Calculated properties

When unstrained BiTe (P-3m1) is measured, a = 6.47 Å (298 K). When unstrained BiTe (tsumoite, P-3m1) is measured, the density is 8.16 g/cm³ (natural mineral, directly measured). Calculations on tsumoite (bismuth monotelluride) (-1% (0001) biaxial strain) with PBE+D3(BJ) yield a lattice parameter a of 4.374 Å, a c of 24.03 Å, a mass per unit volume of 8.421 g/cm³, a nearest-neighbor distance averaged over all atoms of 3.090 Å, a shortest center-to-vertex distance in the Te coordination polyhedron of 3.062 Å and a longest Te–X distance (X = first-shell neighbor) of 3.488 Å.
With PW91, we obtain for Pd2AuAg [C2/m, #12] a N(EF) of 0.570 states/eV per atom and a mean carrier speed at the Fermi energy of 5.294 10⁵ m/s.
Calculations on B6Al2P7As [P3m1, #156] with LDA (remark: doubtful: it includes the strain energy of another functional's geometry) yield a heat of formation of -0.23 eV atom⁻¹.
With PBE, we obtain for InGaSe3 [R-3c, #167] an atomic volume of 24.6 Å3/atom.
With PBEsol, we obtain for OsTcO6 [P4/mmm] (at 4 GPa) an atomic volume of 12.7 Å3/atom.
In experiments on unstrained NaVO3 (C2/c), the band gap is 3.1 eV (powder, 295 K, diffuse reflectance). Calculations on α-sodium metavanadate (-0.5% (100) biaxial strain) with HSE06 yield a calculated band-gap energy of 4.81 eV.
Experimentally, CuCrO2 (R-3m) has a band gap of 3.2 eV. With HSE06, we obtain for cuprous chromite [C2/m, #12] a calculated band-gap energy of 3.22 eV.
Calculations on MgPbO2 [P4mm, #99] with MACE-MPA-0+D3(BJ) (machine-learned potential) yield a stiffness matrix element C44 of 6.69 GPa and a VRH Poisson's ratio of 0.304.
Calculations on VSiC2 [P-4m2, #115] with r2SCAN (remark: doubtful) yield a spin polarization around the Fermi energy of 96.65 %.
Calculations on CrNiSe2 [P-3m1, #164] with PBEsol yield an atomic volume of 15.5 Å3/atom.
With PBE, we obtain for Mg3ZnO4 [R-3m, #166] (-1% uniaxial strain parallel to [11-20]) a c of 29.61 Å, a mass per unit volume of 4.327 g/cm³, a nearest-neighbor distance averaged over all atoms of 2.119 Å, a shortest center-to-vertex distance in the Zn coordination polyhedron of 2.151 Å, a longest Zn–X distance (X = first-shell neighbor) of 2.180 Å and a mean transverse normal strain of 0.228 %.
With RPBE, we obtain for ZrTiN2 [R-3m, #166] an electronic density of states near the Fermi level (within about 0.2 eV) of 0.408 states/eV per atom and a mean carrier speed at the Fermi energy of 6.579 10⁵ m/s.
Calculations on WMoS4 [P-6m2] with r2SCAN+D3(BJ) yield a mass per unit volume of 6.298 g/cm³, a nearest-neighbor distance averaged over all atoms of 2.402 Å, a lattice parameter a of 3.168 Å, a c of 12.38 Å and a mean distance between the molybdenum site and the 6 closest atoms of 2.400 Å.
With MACE-MPA-0 (machine-learned potential), we obtain for a 2D sheet of MoReS4 (uniaxial ε = +1% along the shortest lattice translation) a lowest zone-center optical phonon frequency (negative if imaginary) of 123.5 cm-1.
With PBE, we obtain for fluorite-type SnO2 [Fm-3m] (remark: doubtful) an electronic density of states near the Fermi level (within about 0.2 eV) of 0.014 states/eV per atom.
With PBE, we obtain for YScAl2O6 [I-42m, #121] an atomic volume of 10.0 Å3/atom.
With PBE, we obtain for Sr2TiSnO6 [P4/mmm, #123] an atomic volume of 13.0 Å3/atom.
Calculations on CsGd2Ag3Se5 [Cmcm, #63] with PBE+U yield a heat of formation of -1.34 eV atom⁻¹.
Calculations on Sc2GaAlO6 [P-6m2] with mBJ yield a mh* (harmonic average over directions) of 1.477 mₑ.
Calculations on ScAlN2 [Pna21, #33] with PBE yield a calculated band-gap energy of 3.06 eV.
With LDA, we obtain for Tl2VCS [P-6m2] (no spin) an atomic volume of 18.7 Å3/atom.
In experiments on Co (Im-3m), the saturation moment per atom is 1.41 μB (bcc). With PBE, we obtain for cobalt [Im-3m, #229] a net spin moment of 1.81 μB/atom.
With PET-OMAD-S (machine-learned potential), we obtain for CsCl-type cesium bromide [Pm-3m, #221] (+1.2% (110) biaxial strain) an atomic volume of 38.6 Å3/atom.
As measured, AlN (P63mc) has a band gap of 6.2 eV (wurtzite, 298 K). With LDA, we obtain for aluminum nitride a calculated direct gap Eg,dir of 4.359 eV.